Computed values

As1 In3 P1 Sb1 in Imm2; B3LYP (remark: doubtful: the run may have ended in a false, metastable or unconverged electronic or spin state); theoretical Eg: 0.3 eV
GaAl2PAs2 in P3m1; HSE06; theoretical Eg: 2.0 eV
Au2Pd2SnSb in Pmm2; PBE; theoretical Eg: 0.0 eV
Al2 Ru1 in I4/mmm; vdW-DF-C09; theoretical Eg: 0.0 eV [experimental value: Al2 Ru1 (Fddd): band gap = 0.3 eV (polycrystal, 95% dense, Arrhenius fit of resistivity above 500 K)]
Ga1 Se1 Te1 Tl1 in R3m, +3.6% shear deformation between [11̄00] and [0001]; HSE06@PBE (remark: doubtful: the step to a band edge, which was taken from another method's bands, may not hold here); theoretical Eg: 0.2 eV
As2 O6 Sr1 in P3̄1m; GW (G₀W₀@PBE); theoretical Eg: 5.4 eV
Ag1 Mo1 in Pm3̄m; r2SCAN+rVV10; theoretical Eg: 0.0 eV
hexagonal Na3Sb in P63/mmc, +0.8% biaxial strain in the (0001) plane; PBEsol; theoretical Eg: 0.4 eV [experimental value: Na3Sb (hexagonal, P63/mmc): band gap = 1.1 eV (n-type photocathode)]
Bi1 Br3 Mg2 Pb1 in P4/mmm; PBE; theoretical Eg: 0.0 eV
caesium manganese fluoride in Pm3̄m, same cell size and shape as CsTiF₃; PBE; theoretical Eg: 2.2 eV
Fe1 H6 Mg1 Pb1 in F4̄3m, at 16 GPa; revPBE; theoretical Eg: 0.4 eV
Co1 O1 Te1 Zn1 in R3m, (0001) biaxial strain, ε = +1%; r2SCAN; theoretical Eg: 0.0 eV
Cr2 Sb1 Te1 in P6̄m2, (0001) biaxial strain, ε = +1.2%; HSE06; theoretical Eg: 0.0 eV
Fe5 Y1 in P6/mmm; WC; theoretical Eg: 0.0 eV
ordered CdSe₀.₄Te₀.₆ in I4̄m2, at 4 GPa; PBEsol; theoretical Eg: 0.5 eV [experimental value: CdSe0.4Te0.6 (alloy) at ambient pressure: band gap = 1.32 eV (minimum of gap versus composition)]
monoclinic InSe in C2/m; HSE06@PBE; theoretical Eg: 1.6 eV [experimental value: InSe (γ, R3m): band gap = 1.25 eV (single crystal, 298 K, PL peak energy, exfoliated multilayer flake about 20 nm thick, photoluminescence)]
Cu1 S1 Se1 Zn1 in P3m1, (101̄0) biaxial strain, ε = -1%; PBEsol; theoretical Eg: 0.0 eV
ordered Si₀.₅Ge₀.₁₂₅Sn₀.₃₇₅ in P2, +0.75% shear deformation between [001] and [010]; PBE; theoretical Eg: 0.0 eV
ordered Sn₀.₅Ge₀.₅Se in Pmn2₁; r2SCAN+rVV10; theoretical Eg: 0.8 eV
Al2 O6 Pb1 Ti1 in P3̄m1, same cell size and shape as PbAl₂SiO₆; vdW-DF-cx; theoretical Eg: 0.0 eV
Cd1 S6 Zn5 in Cm, (100) biaxial strain, ε = +1.6%; PBE; theoretical Eg: 1.7 eV
ordered MoS₀.₅Se₁.₅ in P3̄m1, P3̄m1 atomic arrangement with 5% mixed pairs; GFN1-xTB (tight binding) (remark: doubtful: it relaxed to a cell whose proportions differ from the given one's by over 8%); theoretical Eg: 0.8 eV
In2 La1 O6 Sc1 in P3̄m1; PBEsol; theoretical Eg: 1.9 eV
K1 Li1 N2 Sn1 in P4̄m2; HSE06@PBE; theoretical Eg: 1.5 eV